[HSE06+D3(BJ)] SiGeTe2I2 [P-1]: calculated bandgap energy = 1.24 eV
[PET-OMat-S (machine-learned potential)] Ni₂MgP₂ [I4/mmm, No. 139]: B0 = 135 GPa
[PBEsol] Al₂CuCo [Imm2, No. 44]: calculated bandgap energy = 0.00 eV
[LDA] In₃NSb₂ [I4̄m2, No. 119]: volume = 26.3 Å3/atom
[WC] RuAuCaSi₂ [I4̄m2, No. 119] (remark: doubtful: it includes the strain energy of another functional's geometry): ΔHf = -0.57 eV/atom
[PET-OMat-S (machine-learned potential)] KTlI2 [R3m], +4.5% uniaxial strain along [11-20] (remark: without LO-TO splitting): highest-frequency Γ mode without LO–TO splitting = 97 cm-1
[Stillinger-Weber (force field)] Cd8S5Te3 [P3m1]: minimum optical phonon frequency ω_min at the Γ point (imaginary modes negative) = 25.86 cm-1
[SevenNet-0 (machine-learned potential)] YZn3N3 [P63/mmc] (remark: without LO-TO splitting): highest-frequency Γ mode without LO–TO splitting = 470 cm-1
[PET-OMAD-S (machine-learned potential)] AlPdTe₄ [C2/m, No. 12]: ΔHf = -0.30 eV/atom
[LDA] RuCuAg₂ [P4mm, No. 99]: ΔHf = 0.33 eV/atom
[MACE-MPA-0 (machine-learned potential)] InKGe [P6̄m2, No. 187] (remark: without LO-TO splitting): highest-frequency Γ mode without LO–TO splitting = 194 cm-1
[PBEsol] RhNb [P4/mmm, No. 123]: volume = 15.3 Å3/atom [experiment: volume 15.38 Å³/atom (diffraction)]
[r2SCAN] Cs₂Te₅ [C2/m, No. 12], at the lattice parameters of Rb₂Te₅ (remark: without LO-TO splitting): highest-frequency Γ mode without LO–TO splitting = 169 cm-1
[r2SCAN] AlInZrHf [P4mm, No. 99]: DOS near EF (about ±0.2 eV) = 0.665 states/eV per atom, avg. Fermi velocity vF = 4.222 10⁵ m/s, direction-averaged ωp = 4.679 eV, Drude plasma frequency for light polarized in the basal plane = 5.386 eV, ωp ∥ c = 2.771 eV, directionally averaged resistivity–mean free path product = 12.07 10⁻¹⁶ Ω m²
[rigid-ion Morse (force field)] monoclinic zirconium oxide: volume = 11.8 Å3/atom [experiment: volume 11.88 Å³/atom (diffraction)]
[mTASK] ZrMo₂O₈ (zirconium(IV) molybdate) [C2/c, No. 15]: calculated minimum direct band gap = 3.976 eV